Q: What does MACE-MPA-0+D3(BJ) (machine-learned potential) give for monoclinic TaLaBa2O6 (No. 12)?
A: The volume is 16.3 Å^3/atom.

Task: estimate the MACE-MPA-0 (machine-learned potential) result for triclinic AlY3La4O12 (No. 2).
Answer: volume 14.5 Å^3/atom

Q: What does DFT-PBEsol give for orthorhombic AlCdScAg (No. 47)?
A: The volume is 18.6 Å^3/atom.

Q: What does optPBE-vdW give for orthorhombic IrLu2La4Te2 (No. 38)?
A: The volume is 29.6 Å^3/atom.

Task: estimate the PET-OMat-S (machine-learned potential) result for monoclinic GaAl3PSb3 (No. 6).
Answer: volume 27.8 Å^3/atom

Q: What does DFT-PBEsol give for HgCd2 (I4/mmm)?
A: The volume is 21.8 Å^3/atom.

Task: estimate the DFT-PBEsol result for TiRh2Al (I4/mmm).
Answer: volume 13.8 Å^3/atom

Q: What does PET-OMat-S (machine-learned potential) give for trigonal RhLiRb2H6 (No. 164)?
A: The volume is 15.7 Å^3/atom.

Task: estimate the rev-vdW-DF2 result for monoclinic Au4Ag3CuO8 (No. 6).
Answer: volume 14.4 Å^3/atom

Task: estimate the DFT-PBEsol result for orthorhombic Ga2AlZn3Au6Sr3 (No. 22).
Answer: volume 21.0 Å^3/atom

Q: What does DFT-r2SCAN give for monoclinic GaAl3Cu4O8 (No. 12)?
A: The volume is 10.2 Å^3/atom.

Task: estimate the DFT-r2SCAN result for tetragonal Al2Os (No. 139).
Answer: volume 13.8 Å^3/atom

Task: estimate the PET-OMat-S (machine-learned potential) result for tetragonal Ca2Cs2PSb (No. 99).
Answer: volume 39.8 Å^3/atom

Task: estimate the DFT-HSE06 result for MgHg3S4 (P-4m2) (remark: doubtful: two programs disagree under PBEsol).
Answer: volume 25.1 Å^3/atom

Task: estimate the MACE-MPA-0 (machine-learned potential) result for monoclinic Bi2Y4AsTe (No. 10).
Answer: volume 29.3 Å^3/atom

Q: What does SevenNet-0 (machine-learned potential) give for monoclinic BiSbOS2 (No. 8)?
A: The volume is 24.0 Å^3/atom.

Task: estimate the DFT-PBEsol result for PdNi2Al3 (P4/mmm).
Answer: volume 12.5 Å^3/atom

Task: estimate the PET-MAD-S 1.6+D3(BJ) (machine-learned potential) result for monoclinic GaIn3PAs3 (No. 8).
Answer: volume 26.0 Å^3/atom

Task: estimate the DFT-r2SCAN result for orthorhombic Cu10Au5Ag (No. 71).
Answer: volume 13.8 Å^3/atom

Q: What does PET-OMAD-S+D3(BJ) (machine-learned potential) give for monoclinic SnHf4S10 (No. 12)?
A: The volume is 20.5 Å^3/atom.

Q: What does DFT-PBEsol give for monoclinic Sb3As5Te6 (No. 6) (remark: doubtful: it relaxed to a cell whose proportions differ from the given one's by over 8%)?
A: The volume is 27.2 Å^3/atom.

Q: What does r2SCAN+D4 give for orthorhombic In2Sr3P4 (No. 58)?
A: The volume is 26.7 Å^3/atom.

Q: What does MACE-MPA-0 (machine-learned potential) give for Sc3CoRh2Pt6 (C2/m)?
A: The volume is 15.7 Å^3/atom.

Task: estimate the DFT-HSE06 result for Na3ScF6 (P21/c).
Answer: volume 13.3 Å^3/atom
In the lab, it shows a volume of 13.20 Å³/atom (diffraction).

Task: estimate the DFT-r2SCAN result for monoclinic SnCd4Ge3As8 (No. 5).
Answer: volume 26.1 Å^3/atom

Q: What does DFT-HSE06 give for ZnIn2Se2S2 (Cmm2)?
A: The volume is 25.9 Å^3/atom.

Q: What does DFT-PBEsol give for cubic NiRuNbMg (No. 216)?
A: The volume is 14.4 Å^3/atom.

Q: What does SOGGA give for hexagonal Ni2Ge (No. 189)?
A: The volume is 11.4 Å^3/atom.

Task: estimate the DFT-PBEsol result for monoclinic Nb2Al2SrBaO10 (No. 5).
Answer: volume 13.6 Å^3/atom

Q: What does DFT-r2SCAN give for orthorhombic Pd3PtMg2 (No. 65)?
A: The volume is 15.4 Å^3/atom.

Task: estimate the SevenNet-l3i5+D3(BJ) (machine-learned potential) result for rhombohedral BiHg3AgO6 (No. 167).
Answer: volume 16.3 Å^3/atom

Task: estimate the MACE-MPA-0 (machine-learned potential) result for tetragonal InCdAg2La (No. 123) (remark: doubtful: it relaxed to a cell whose proportions differ from the given one's by over 8%).
Answer: volume 25.2 Å^3/atom